r2SCAN meta-GGA run on beta-gallium(II) sulfide, ultrathin sheet, 3 layers finished: conduction band minimum below the vacuum level = 3.9 eV
HSE06 hybrid DFT run on GeSc₂Se₂Te₂ (No. 44), (010) surface plane, 8.7 Å film finished: conduction band minimum below the vacuum level = 3.8 eV
DFT (PBEsol) run on GaAlO3 (R-3), (0001) surface, 17.7 Å film finished: conduction band minimum below the vacuum level = 2.9 eV
HSE06 hybrid DFT run on 3R-MoSSe (R3m), sheet, 4 layers (remark: doubtful: the step to a band edge, which was taken from another method's bands, may not hold here) finished: conduction band minimum below the vacuum level = 6.0 eV
DFT (PBE) run on rocksalt sodium bromide (No. 225), (110) surface plane, 8.4 Å film finished: conduction band minimum below the vacuum level = 2.3 eV; vs experimental value: NaBr (Fm-3m): electron affinity = 0.4 eV (experimental parameter quoted from the review by Poole et al.)
DFT (PBEsol) run on zincblende cadmium selenide, (110) surface plane, 17.2 Å film finished: conduction band minimum below the vacuum level = 4.7 eV; vs experimental value: CdSe (hexagonal, P63mc): electron affinity = 4.95 eV
vdW-DF2 run on Zn₂STe (No. 156), (112̄0) surface plane, 6.1 Å film finished: conduction band minimum below the vacuum level = 3.9 eV
DFT (PBE) run on Sc₅YN₆ (No. 12), (100) surface plane, 6.9 Å film finished: conduction band minimum below the vacuum level = 3.5 eV
DFT (PBEsol) run on FeAlF5 (Immm), (100) surface, 3.6 Å film finished: conduction band minimum below the vacuum level = 4.7 eV
PBE+D3(BJ) run on bismuth oxyselenide (No. 139), (100) surface plane, 3.9 Å film finished: conduction band minimum below the vacuum level = 3.4 eV
HSE06@PBE run on ZrHfS₄ (No. 12), ultrathin sheet, 2 layers finished: conduction band minimum below the vacuum level = 4.8 eV
DFT (PBEsol) run on CuPt-ordered GaInP₂ (No. 160), (112̄0) surface plane, 8.1 Å film finished: conduction band minimum below the vacuum level = 3.9 eV
DFT (PBEsol) run on AlGa₂As₂Sb (No. 156), (112̄0) surface plane, 4.1 Å film finished: conduction band minimum below the vacuum level = 3.8 eV
HSE06@PBE run on rhombohedral germanium telluride, (112̄0) surface plane, 16.9 Å film finished: conduction band minimum below the vacuum level = 4.0 eV; vs experimental value: GeTe (R3m): electron affinity = 4.2 eV (2e+20 carriers per cm³, from Al-Al2O3-GeTe junction, tunnelling)
HSEsol run on Hg₂CdMg₂S₅ (No. 119), (100) surface plane, 4.1 Å film (remark: doubtful: the cells may differ in a second way, such as a distortion that only some of them made, so their differences needn't come from the stated change) finished: conduction band minimum below the vacuum level = 3.4 eV
DFT (PBE) run on AlInN₂ (No. 156), (112̄0) surface plane, 5.0 Å film finished: conduction band minimum below the vacuum level = 4.2 eV
PBE+D4 run on indium monoselenide (No. 160), ultrathin sheet, 3 layers finished: conduction band minimum below the vacuum level = 4.8 eV; vs experimental value: InSe (layered, R3m): electron affinity = 4.45 eV (few layers)
DFT (PBE) run on TiHfSr₂O₆ (No. 87), (100) surface plane, 8.5 Å film finished: conduction band minimum below the vacuum level = 3.1 eV
DFT (PBEsol) run on ZnCd₂MgS₄ (No. 156), (112̄0) surface plane, 4.0 Å film finished: conduction band minimum below the vacuum level = 3.6 eV
HSE06@PBE run on zinc-blende ZnSe (F-43m), (110) surface, 6.0 Å film finished: conduction band minimum below the vacuum level = 3.4 eV; vs experimental value: electron affinity = 4.12 eV ((110) face, photoemission ionisation energy minus band gap)
DFT (PBE) run on wurtzite mercury selenide (No. 186), (112̄0) surface plane, 4.3 Å film finished: conduction band minimum below the vacuum level = 4.0 eV
DFT (PBE) run on Bi₂Sb₂Se₃Te₃ (No. 8), (010) surface plane, 8.4 Å film finished: conduction band minimum below the vacuum level = 4.1 eV
PBE0@PBE run on IrSbS (No. 31), (100) surface plane, 3.8 Å film finished: conduction band minimum below the vacuum level = 4.2 eV
DFT (PBE) run on CdMgSSe (No. 156), (112̄0) surface plane, 6.3 Å film finished: conduction band minimum below the vacuum level = 3.7 eV